First-principles data

[GGA-PBEsol] UO in Fm-3m: lattice parameter a = 4.796 Å; vs experiment: a = 4.92 Å (NaCl type, 298 K)
[GGA-PBE] iridarsenite (iridium diarsenide): lattice parameter a = 6.134 Å, b-axis length = 6.143 Å, lattice parameter c = 6.239 Å; vs experiment: a = 6.055, b = 6.072, c = 6.159 Å (powder, on the paper's own axes)